Calculated properties

When Mg2Ta2O7 (C2/m) (-1% uniaxial strain along [100]) is calculated with PBEsol, the onset of the high-absorption region (α ≥ 10/μm) is 4.518 eV, the reflectance at 589 nm is 11.86 %, the optical constant n at 589 nm is 2.050, the k (589 nm) is 0.000, the optical constant n at 193 nm is 2.430 and the k (193 nm) is 0.739. When Ag (Im-3m) (+2.4% uniaxial strain along [001]) is calculated with r2SCAN+D3(BJ), the V/N is 17 Å³ per atom. When unstrained Ag (Fm-3m) is measured, the volume is 16.87 Å³/atom (diffraction). We ran r2SCAN on orthorhombic SnHf3 (Cmcm) and found that its unit-cell parameter a is 6.140 Å, its cell length b is 10.98 Å, its c is 5.071 Å, its calculated density is 12.70 g/cc and its nearest-neighbor distance averaged over all atoms is 3.048 Å. When Hf4WN4 (I4/m) (+3.6% biaxial strain in the (100) plane) is calculated with r2SCAN, the theoretical band gap Eg is 0.0 eV. We ran evGW0@PBEsol on tetragonal HfZn2Se4 (I-42m) and found that its theoretical minimum direct band gap is 3.008 eV. When orthorhombic C2Cl4N3P (Cmcm) (-0.5% isotropic strain within the (001) plane) is calculated with PET-MAD-S 1.6+D3(BJ) (machine-learned potential), the V/N is 19 Å³ per atom. When monoclinic VZrHf4N4 (Cm) is calculated with r2SCAN, the V/N is 13 Å³ per atom. We ran HSE06 on orthorhombic Cu3MnTe2Se2 (Cmm2) and found that its formation energy per atom is -0.2 eV atom⁻¹. We ran PBEsol on orthorhombic NiRu5W2 (Amm2) (+1% isotropic strain within the (001) plane) and found that its V/N is 14 Å³ per atom. When trigonal NpH3 (P-3m1) (+3.6% isotropic strain within the (0001) plane) is calculated with HSE12, the magnetic moment is 0.0 Bohr magnetons per atom. When triclinic Hg3GeO4 (P1) is calculated with LDA (remark: doubtful: it includes the strain energy of another functional's geometry), the formation energy per atom is -1.0 eV atom⁻¹. When monoclinic Nb17O47 (P2/m) (at the lattice parameters of W17O47) is calculated with LDA, the density of electronic states g(E) within roughly 0.4 eV on either side of the Fermi level is 0.534 states/eV per atom. When monoclinic Mn2Ge4SeTe5 (C2/m) is calculated with PBEsol (remark: not the ground state), the density of electronic states g(E) within roughly 0.4 eV on either side of the Fermi level is 0.283 states/eV per atom, the near-EF spin polarization is -10.69 % and the largest on-site spin moment is 4.020 μ_B. We ran PET-OMat-S (machine-learned potential) on monoclinic CuPt3Co3 (Cm) (shear strain of +6.75% between the [001] and [010] directions) and found that its E_strain is 20.26 meV/atom and its tangential stress is 7.172 GPa. When rhombohedral Sn4Au2Cu (R-3m) is calculated with r2SCAN, the density of electronic states g(E) within roughly 0.2 eV on either side of the Fermi level is 0.389 states/eV per atom. We ran PBEsol on In2Ga2P3As (Pm) (+1.5% biaxial strain in the (001) plane) and found that its V/N is 24 Å³ per atom.